Calculated properties

1. face-centered cubic Pd, (111) surface, 11.2 Å thick film: RPBE (remark: doubtful: it includes the strain energy of another functional's geometry) surface energy per unit area 1.10 J/m2; vs measured: Pd (fcc, Fm-3m): mean surface energy = 2.1 J/m²
2. Co2AlPb2 (space group P-3m1), neutral Co vacancy, 30-atom cell: LDA density of states within about 0.4 eV of the Fermi energy 0.842 states/eV per atom
3. β-MoB (space group Cmcm, #63), (001) surface, 7.7 Å thick film: PW91 density of states within about 0.2 eV of the Fermi energy 0.671 states/eV per atom
4. Hf4N3 (space group I4/mmm, #139), bismuth substituting for hafnium (Bi(Hf)) (5-fold site), doped with 25% bismuth: PBEsol density of states within about 0.4 eV of the Fermi energy 0.543 states/eV per atom
5. MoN, (11-20) thin film, roughly 7 angstroms thick: LDA work function Φ 4.65 eV
6. WZrSe2Te2 (space group P3m1, #156), gallium substituting for zirconium (Ga(Zr)), 1/4 substitution: rev-vdW-DF2 mean distance between the dopant and its 6 nearest neighbours 2.767 Å, ΔV/V (per-atom volumes) 1.275 %
7. L10 AuPd, (110) surface, 10.0 Å thick film: EAM (force field) surface energy per unit area 1.32 J/m2
8. α-SnS (space group Pnma), (010) surface, 6.0 Å film: HSE06@PBE computed E_g (direct) 1.498 eV; vs measured: bulk SnS (Pnma): smallest direct gap = 1.23 eV (20 K, photoreflectance)
9. AlGa3N4 (space group P3m1, #156), (11-20) surface, 4.7 Å thick film: HSE06@PBE computed E_g 2.67 eV; vs measured: Al0.25Ga0.75N (alloy, amorphous): optical gap = 4.1 eV (film, from transmission cutoff near 300 nm, UV-visible transmission)
10. Sc2InN3 (space group P-3m1), Cd substituting for In, 1 in 8: PET-MAD-S 1.6 (machine-learned potential) substitution energy 1.26 eV
11. Mo4Ti3ZrSi8 (space group C2, #5): PBE density of states within about 0.4 eV of the Fermi energy 0.606 states/eV per atom
12. Ru6MoW (space group P-6m2, #187): PBEsol density of states within about 0.4 eV of the Fermi energy 0.967 states/eV per atom
13. Ga-I, (010) surface, 3.9 Å thick film: PET-OMAD-S (machine-learned potential) surface energy per unit area 0.71 J/m2; vs measured: Ga (Cmce): mean surface energy = 0.77 J/m² (293 K)
14. Sr, (10-10) thin film, roughly 7 Å in thickness, outermost Sr sites occupied by La: vdW-DF2 work function Φ 1.43 eV
15. PdPtSi2 (space group Pmc21, #26): PET-OMat-S (machine-learned potential) VRH shear modulus G 61.03 GPa, Young's modulus (Voigt–Reuss–Hill average) 162.3 GPa, Hill-averaged Poisson ratio 0.330, polycrystalline P-wave velocity 4.958 km s⁻¹, speed of sound (shear waves, polycrystal) 2.500 km s⁻¹, θ_D from the mean sound velocity 336.9 K
16. HfO2 (space group Pca21), (100) surface, 7.8 Å film: PBE IP 7.40 eV
17. MoW2Ge2Si4 (space group C2/m, #12), (010) surface, 6.9 Å thick film: PET-OMat-S (machine-learned potential) surface energy per unit area 1.83 J/m2
18. NaAgCl2 (space group P4/mmm), S substituting for Cl (next to 4 Ag and 2 Na), 1 in 16: PBEsol substitution energy 1.57 eV
19. SnZn4GeSi2O12 (space group R3, #146): PBEsol calculated density 5.897 g/cm^3, average nearest-neighbor distance 1.891 Å, lattice parameter along the a axis 4.958 Å, c-axis lattice parameter 27.81 Å, mean bond length at the Ge site for 6-fold coordination 1.900 Å, mean bond length at the Sn site for 6-fold coordination 2.036 Å
20. CsLaS2 (space group R-3m), neutral S vacancy, under +2% of biaxial strain in the (0001) plane (on the ordered crystal's own axes), 28-atom cell: PBEsol (remark: doubtful: the moment doesn't fit the electron count, so bands are partly filled on this k-mesh) computed largest eigenvalue gap in the neighborhood of the Fermi level 1.969 eV, computed HOMO-LUMO energy gap ΔE_HL 0.000 eV
21. In5P3As2 (space group I-4m2, #119), silicon substituting for indium (Si(In)) (site 2 of 3), doped with 10% silicon: LDA computed HOMO-LUMO energy gap ΔE_HL 0.000 eV
22. ZrHfO4 (space group P-4m2, #115), neutral native zirconium interstitial (Zr(i)), vs. pure elements, 24 atoms/cell: revPBE (remark: doubtful: it includes the strain energy of another functional's geometry) E_form 4.69 eV
23. InAlAsSb (space group Pmm2): PBE lattice parameter along the a axis 4.351 Å, b-axis lattice constant 4.398 Å, c-axis lattice parameter 6.199 Å
24. Cd3ZnTe3S (space group R3m): PET-MAD-S 1.6+D3(BJ) (machine-learned potential) speed of sound (shear waves, polycrystal) 1.611 km s⁻¹, θ_D from the mean sound velocity 173.3 K
25. rock-salt ZnO (space group Fm-3m): PBEsol+D3(BJ) computed E_g 1.14 eV; vs measured: ZnO (P63mc): band gap = 3.37 eV (300 K)
26. RhAg (space group P4/mmm, #123): optB86b-vdW net spin moment 0.31 μB per atom
27. InSe, zinc substituting for indium (Zn(In)) in a sheet, 1/24 substitution: r²SCAN (remark: doubtful) IP 5.95 eV
28. SnO2 (space group P3221, #154), (0001) surface, 10.6 Å thick film: PBE surface energy per unit area 0.47 J/m2
29. Hg2CdSeTe2 (space group P3m1, #156), neutral mercury monovacancy (V(Hg)) (next to 1 Se and 3 Te), vs. pure elements, 24 atoms/cell: PET-OMat-S (machine-learned potential) E_form 1.64 eV
30. Zr2SeTe3 (space group P3m1), neutral Te vacancy (site 3 of 3), 24-atom cell: PBE+D3(BJ) average outward movement of the atoms coordinating the defect site 0.020 Å, maximum change in position of a host atom 0.032 Å
31. alpha-SnSe (space group Pnma, #62), 2D form, 2-layer: LAK (remark: doubtful) directionally averaged hole effective mass (harmonic mean) 0.241 m₀
32. KF (space group Fm-3m), (001) surface, 15.9 Å film: SCAN IP 6.40 eV; vs measured: KF (Fm-3m): ionisation energy = 10.44 eV (photoelectric threshold)